Calculations on Fe7Sn7F34 (C2/m) (on the lattice of Fe7Pb7F34) with DFT (LDA) yield a largest atomic spin magnetic moment of 4.078 μB.
Calculations on FeAcO₆Br (P312) with HSE12 yield a largest atomic spin magnetic moment of 2.029 μB.
With DFT-PBEsol, we obtain for CdCr₂C (Cm) (spin spiral, turn angle 120°) (remark: doubtful) a largest atomic spin magnetic moment of 0.000 μB.
Calculations on VTiNa₄F₁₀ (C2/m) with DFT-PBEsol yield a largest atomic spin magnetic moment of 1.690 μB.
With HSEsol, we obtain for In₂Pu (Cmmm) (biaxially strained by +2.25% in the (100) plane) (remark: not the ground state; doubtful: the result may have an error that comes from the set-up or the analysis) a largest atomic spin magnetic moment of 5.032 μB.
Calculations on VBiCl₆ (R3̄) (uniaxial strain ∥ [0001]: -1%) with HSEsol yield a largest atomic spin magnetic moment of 1.876 μB.
Calculations on Cs2NpCl6 (Fm-3m) with DFT-PBEsol yield a largest atomic spin magnetic moment of 2.876 μB, a Hill shear modulus of 4.77 GPa, a VRH Young's modulus of 12.38 GPa, an elastic stiffness coefficient c44 of 6.30 GPa, a ν_VRH of 0.297 and a vL (polycrystal) of 2.010 km/s.
Calculations on V₄SeS₃Te₄ (Cm) with HSE06+D3(BJ) yield a largest atomic spin magnetic moment of 1.695 μB.
With hybrid DFT (HSE06), we obtain for PdMnSeS₃ (Cm) (uniaxial strain ∥ [010]: +0.8%) a largest atomic spin magnetic moment of 3.564 μB.
With DFT (LDA), we obtain for AgCr₃O₈ (C2/m) a largest atomic spin magnetic moment of 2.268 μB.
With HSEsol, we obtain for Ba2CoB2O6 (R-3m) (+3.6% biaxial strain in the (0001) plane, other dimensions held) a largest atomic spin magnetic moment of 2.749 μB.
Calculations on Ni₂La₂O₅ (C2/c) with hybrid DFT (HSE06) yield a largest atomic spin magnetic moment of 1.696 μB.
With PBE+U, we obtain for FeMn₆LuO₁₂ (C2/m) a largest atomic spin magnetic moment of 4.050 μB.
Measurements on Pt3Co (Pm-3m) find an ordered moment of 1.64 μB (for Co, polarized neutron diffraction). With hybrid DFT (HSE06), we obtain for Pt₃Co (P4/nmm) (remark: doubtful) a largest atomic spin magnetic moment of 2.267 μB.
In experiments on unstrained LiCrO2 (R-3m), the ordered moment is 2.68 μB (for Cr, neutron diffraction). With HSE03, we obtain for O3-lithium chromium oxide (uniaxially strained by +1.6% along [0001], zero transverse strain) (remark: not the ground state) a largest atomic spin magnetic moment of 2.870 μB.
With hybrid DFT (HSE06), we obtain for TaCrMg₂N₄ (P2/m) (uniaxial strain ∥ [100]: +0.75%) a largest atomic spin magnetic moment of 2.800 μB, a ΔE vs. the undeformed cell of 0.705 meV/atom and a uniaxial stress (tension positive) of 3.213 GPa.
Calculations on VO2 (Cmcm) with mBEEF yield a largest atomic spin magnetic moment of 1.831 μB.
As measured, W2NiLa2Sr2O12 (R-3) has an ordered moment of 1.84 μB (for Ni, 1.7 K, neutron powder diffraction). With BLYP, we obtain for W₂NiLa₂Sr₂O₁₂ (R3̄m) a largest atomic spin magnetic moment of 1.550 μB.
Calculations on InRuF₆ (R3̄m) with optPBE-vdW (remark: not the ground state) yield a largest atomic spin magnetic moment of 2.010 μB.
With PBE+U, we obtain for FePdSrF₆ (P3̄1c) a largest atomic spin magnetic moment of 4.420 μB.
As measured, Fe3N (P6322) has an ordered moment of 2.2 μB (powder, for Fe, 4.2 K, time-of-flight neutron diffraction). Calculations on Fe3N (P6322) (spins up-down-up-down) with DFT (r2SCAN) yield a largest atomic spin magnetic moment of 2.541 μB.
With DFT (r2SCAN), we obtain for Mn₃MgSeTe₃ (Amm2) (remark: not the ground state) a largest atomic spin magnetic moment of 4.497 μB.
Calculations on Cr₂CaS₄ (P2/m) (↑↑ spin arrangement) with rev-vdW-DF2+U+SOC yield a largest atomic spin magnetic moment of 3.222 μB and a magnitude of the largest atomic orbital magnetic moment of 0.023 μB.
With HSE12s, we obtain for La₂ErO₄Cl (P4/mmm) (remark: not the ground state) a largest atomic spin magnetic moment of 2.989 μB.